r²SCAN+D3(BJ)-ATM gives triclinic C$_{12}$H$_4$I$_4$O$_2$S$_4$ in P-1 (under 4.5 GPa pressure) a mean atomic volume of 14.2 A^3/atom. Experiment gives C12H4I4O2S4 (P-1) at ambient pressure a volume of 17.76 Å³/atom (300 K, diffraction).
PET-MAD-S 1.6 (machine-learned potential) gives tetragonal BaRh$_2$Sb$_2$ in I4/mmm a mean atomic volume of 25.2 A^3/atom.
DFT-PBEsol predicts that LaMoAl4 in Pmma (on the lattice of LaFeAl4) has a calculated E$_{gap}$ of 0.00 eV.
DFT-r2SCAN gives Hg5ZnS2Te4 in P3m1 an elastic stiffness c44 of 12.40 GPa, a ν$_H$ of 0.357, a longitudinal acoustic velocity (polycrystalline average) of 2.972 km/s, a v$_t$ (polycrystal) of 1.403 km/s and an elastic Debye temperature θ$_D$ of 149.5 K.
DFT-r2SCAN predicts that rhombohedral CaLa$_2$O$_6$Si in R-3 has a mean atomic volume of 12.4 A^3/atom.
DFT-PBEsol gives orthorhombic Ga$_3$In$_2$P$_5$ in Imm2 (+1.6% (100) biaxial strain) a hole effective mass (harmonic mean over directions) of 0.177 m0, an elastic strain energy of 5.614 meV/atom and an avg. in-plane stress (+ = tension) of 2.503 GPa.
DFT-PBEsol predicts that rhombohedral AcBiCd$_2$O$_6$ in R3 (71% unlike-species pairs, R3 ordering) has a calculated E$_{gap}$ of 0.73 eV.
DFT (LDA) predicts that trigonal Hf$_4$Se$_7$Te in P3m1 has an E$_f$ of -1.26 eV per atom.